First-principles data

crystal; symmetry; system; functional; atomic volume [Å³ per atom]; lab value
Si2GeSn; R3m, rhombohedral; -; DFT-r2SCAN; 24.1; -
Cs2ZnSn; Cmcm, orthorhombic; -; HISS; 44.6; -
Sn2Si2CGe3; Amm2, orthorhombic; at p = 4 GPa; HSE12; 20.4; -
ScGa2N3; Cmc21; -; DFT-r2SCAN; 12.3; -
La4Al3GaO12; P-1; -; DFT-HSE06; 11.1; -
YNbSi; P4/nmm, tetragonal; -; DFT-r2SCAN; 20.8; -
YTeH; P-6m2; -3.6% uniaxial strain along [0001]; DFT-r2SCAN; 19.2; -
KRbCl2F2; Cmcm; -; DFT-PBEsol; 23.1; -
Sr4TeSI2; P2/m, monoclinic; -; DFT-PBEsol; 33.1; -
ZnSe; P6422, hexagonal; -; DFT-PBEsol; 20.1; ZnSe (F-43m): volume = 22.55 Å³/atom (diffraction)
GaAl7N8; Cmmm; -; DFT-r2SCAN; 8.4; -
In4As3P; Pm-3m, cubic; -; r2SCAN+D4; 22.2; -
LaPdSi; P-6m2; -; r2SCAN+SOC; 22.5; -
Ba3SrCa4Sb4; Amm2; -; DFT-r2SCAN; 37.1; -
InGa3P2Sb2; P3m1; +1.5% biaxial strain in the (0001) plane; DFT-r2SCAN; 26.5; -
BaPt2B2C; I4/mmm, tetragonal; -; MS-PBEl; 14.1; -
InAl3P3As; P3m1, trigonal; -; r2SCAN+D3(BJ); 22.1; -
CaPd3ZnAl; P2/m; -; DFT-PBEsol; 17.2; -
Mg3ZnO4; P-6m2; +0.75% biaxial strain in the (0001) plane; DFT-PBEsol; 11.2; -
CaSnPbTe3; Imm2, orthorhombic; -; DFT-HSE06; 33.3; -
Ti5MoC3N3; P3m1, trigonal; -; r2SCAN+SOC; 9.9; -
Ca2Rh3Co2B4; Fmmm, orthorhombic; -; DFT-PBEsol; 12.4; -
Ag2Cu3Zn; P4/mmm, tetragonal; -; DFT-PBEsol; 13.5; -
Fr6H2BrCl3; Cm, monoclinic; -; PET-MAD-S 1.6+D3(BJ) (machine-learned potential); 39.5; -
WOCl4; I4, tetragonal; +0.5% (001) biaxial strain; DFT (LDA); 20.8; unstrained WOCl4 (I4): volume = 23.94 Å³/atom (diffraction)
MgAgInSe3; Cm, monoclinic; -; DFT-PBEsol; 26.9; -
Ca3AuN; Pm-3m; +1.2% uniaxial strain along [001]; DFT-r2SCAN; 22.4; unstrained Ca3AuN (Pm-3m): volume = 22.42 Å³/atom (diffraction)
SiC; P-6m2, hexagonal; -; PET-OMAD-S (machine-learned potential); 8.9; SiC (24-layer polytype, R3m): volume = 10.37 Å³/atom (diffraction)
BaSrSi; F-43m, cubic; -; MS2; 39.7; -
SrCu2Al9; P6/mmm; -; r2SCAN+rVV10; 18.1; -
BaSi2; P6/mmm, hexagonal; -1% [11-20] uniaxial strain; MACE-MPA-0 (machine-learned potential); 25.6; unstrained BaSi2 (P6/mmm): volume = 26.87 Å³/atom (diffraction)
MgZnPb2As4; I-4; -; PET-OMat-S (machine-learned potential); 28.9; -